First-principles data

* Na2Pb2O3 (No. 199): r2SCAN meta-GGA static εr 24
* Tl2PdS2 (No. 55): r²SCAN+rVV10 V/N 23 Å3/atom
* TaNb2C3 (No. 194): PBEsol with the coupling to phonons Sommerfeld constant γ 8.51 mJ/(mol K²)
* Cu2Al3 (No. 164): r2SCAN meta-GGA 300 K resistivity of 8-nm-wide square nanowires calculated with the r²SCAN functional 24.2 μΩ·cm
* ThNiPb (No. 216): r2SCAN meta-GGA magnetic moment 0.0 μB/atom
* MnRhAl2 (No. 123): r2SCAN meta-GGA V/N 13 Å3/atom
* kotulskite (PdTe) (P63/mmc): r²SCAN+rVV10 calculated energy band gap 0.0 eV [observed: band gap 0 eV (a metal, no gap)]
* MgHg5Zn2 (No. 38): r2SCAN meta-GGA magnetic moment 0.0 μB/atom